* BaSrMg₄Sb₄ (space group C2/m): PET-OMAD-S (machine-learned potential) bulk modulus 37 GPa
* RuCoGa₂ (space group P4/mmm): PBE bulk modulus 191 GPa
* CsCl-type MgAg: PBEsol bulk modulus 74 GPa [measured: bulk modulus 65.5 GPa (beta', single crystal, 300 K, from single-crystal elastic constants)]
* rock salt LaTe (space group Fm3̄m): PBEsol bulk modulus 62 GPa [measured: bulk modulus 60.6 GPa]
* wurtzite ZnTe (space group P6₃mc): PET-OMAD-S (machine-learned potential) bulk modulus 48 GPa [measured: ZnTe (F-43m): bulk modulus 51 GPa]
* ScGaAl2N4 (space group R3m): PET-MAD-S 1.6 (machine-learned potential) bulk modulus 238 GPa
* HgZnTe₂ (space group R3m): PBEsol bulk modulus 45 GPa
* α-ZrSi (space group Pnma): PET-OMAD-S (machine-learned potential) bulk modulus 133 GPa
* NaLi₂Y₃S₆ (space group C2/m): PET-OMAD-S (machine-learned potential) bulk modulus 45 GPa
* Nb₂BAs (space group P6₃/mmc): PBEsol bulk modulus 205 GPa
* fluorite-type LuH₂ (space group Fm3̄m): PBE+D3(BJ) bulk modulus 97 GPa
* W₂AlN (space group P6₃/mmc): PET-OMAD-S (machine-learned potential) bulk modulus 248 GPa
* B2NP (space group P-4m2): GFN1-xTB (tight binding) bulk modulus 235 GPa
* CdCl₂ (space group Pnnm): PBE bulk modulus 25 GPa
* B1 KF: PBEsol bulk modulus 34 GPa [measured: bulk modulus 30.5 GPa (rocksalt, 293 K)]
* rock salt TlBr (space group Fm3̄m): PBE bulk modulus 16 GPa [measured: TlBr (CsCl type, Pm-3m): bulk modulus 22.25 GPa (single crystal, 298 K, adiabatic, ultrasonic pulse)]